DFT results

Task: estimate the DFT (PBEsol) result for In2Ga3Al2P7 (indium gallium aluminum phosphide) (R3m).
Answer: bulk modulus 79 GPa

Q: What does DFT (PBEsol) give for intermetallic Y2IrGa3 (P63/mmc)?
A: The bulk modulus is 115 GPa.

Task: estimate the SevenNet-l3i5 (machine-learned potential) result for Ir7NiSnGe3 (iridium nickel tin germanide) (Cm).
Answer: bulk modulus 224 GPa

Task: estimate the DFT (PBEsol) result for intermetallic VNi2Zn (P4/mmm).
Answer: bulk modulus 197 GPa

Q: What does PET-MAD-S 1.6+D3(BJ) (machine-learned potential) give for AgCdHgAlTe4 (I-4)?
A: The bulk modulus is 45 GPa.

Task: estimate the PET-OMat-S (machine-learned potential) result for Y4Co2Ni6SiGe7 (I-42m).
Answer: bulk modulus 122 GPa

Task: estimate the r2SCAN meta-GGA result for intermetallic Fe3InSnPb (Amm2).
Answer: bulk modulus 74 GPa

Q: What does DFT (PBEsol) give for intermetallic La4CoBi2 (I4/mmm)?
A: The bulk modulus is 55 GPa.

Q: What does PET-OMAD-S+D3(BJ) (machine-learned potential) give for Cs2TlCl5 (I4mm)?
A: The bulk modulus is 14 GPa.

Task: estimate the DFT (PBEsol) result for intermetallic Zr4Cr2Ti5Mn (Amm2).
Answer: bulk modulus 129 GPa

Task: estimate the DFT (PBEsol) result for RbNaMgO2 (C2/c).
Answer: bulk modulus 54 GPa

Task: estimate the MACE-MPA-0 (machine-learned potential) result for Ca6PdSb2 (calcium palladium antimonide) (P-62m).
Answer: bulk modulus 36 GPa

Q: What does PET-OMat-S (machine-learned potential) give for TaNb5Co7 (R3m)?
A: The bulk modulus is 195 GPa.

Q: What does rVV10 give for ordered WS1.5Te0.5 (C2/m)?
A: The bulk modulus is 53 GPa.

Q: What does PET-MAD-S 1.6+D3(BJ) (machine-learned potential) give for YLuCl2Br4 (C2)?
A: The bulk modulus is 11 GPa.

Q: What does EAM (force field) give for intermetallic Pt7Ni2 (P-31m)?
A: The bulk modulus is 263 GPa.

Q: What does GFN1-xTB (tight binding) give for Al2Ga2PAs2Sb (P1)?
A: The bulk modulus is 64 GPa.

Task: estimate the MACE-MPA-0 (machine-learned potential) result for intermetallic Ru5Ni2Pt (Cm).
Answer: bulk modulus 277 GPa

Task: estimate the PET-OMat-S (machine-learned potential) result for intermetallic CoCuSn6 (R-3).
Answer: bulk modulus 57 GPa

Q: What does PET-OMat-S (machine-learned potential) give for intermetallic HfNbSn (I4/mmm)?
A: The bulk modulus is 123 GPa.

Q: What does DFT (PBEsol) give for NaAsS2 (C2/c)?
A: The bulk modulus is 27 GPa.

Q: What does DFT (PBEsol) give for ZnGa4Al5 (P2/m)?
A: The bulk modulus is 72 GPa.

Task: estimate the DFT (PBEsol) result for rhombohedral BaTiO3.
Answer: bulk modulus 123 GPa
When it is measured, the bulk modulus is 124 GPa (rhombohedral perovskite, 175 K, high-pressure neutron powder diffraction).

Q: What does DFT (PBEsol) give for intermetallic BaRh2Zn (R3m)?
A: The bulk modulus is 76 GPa.

Q: What does DFT (PBEsol) give for Hf3RhAu2Al3 (P-62m)?
A: The bulk modulus is 160 GPa.

Task: estimate the DFT (PBEsol) result for KN3 (R-3m).
Answer: bulk modulus 19 GPa
Measurements on KN3 (I4/mcm) find a bulk modulus of 18.6 GPa (powder, X-ray equation of state).

Q: What does HSE06 hybrid DFT give for Cs3Rb2CuSb2 (cesium rubidium copper antimonide) (R-3m)?
A: The bulk modulus is 13 GPa.

Q: What does SevenNet-l3i5 (machine-learned potential) give for intermetallic V2MnPd6 (C2/m)?
A: The bulk modulus is 134 GPa.

Q: What does PET-OMat-S (machine-learned potential) give for Y2NiSi2 (yttrium nickel silicide) (C2/m)?
A: The bulk modulus is 97 GPa.

Task: estimate the HISS result for BaSrSbCl (R3m).
Answer: bulk modulus 22 GPa

Q: What does PET-OMat-S (machine-learned potential) give for Ga2Al2BN5 (Imm2)?
A: The bulk modulus is 205 GPa.

Task: estimate the HSE06 hybrid DFT result for MgPbP2 (magnesium lead phosphide) (I-42d).
Answer: bulk modulus 56 GPa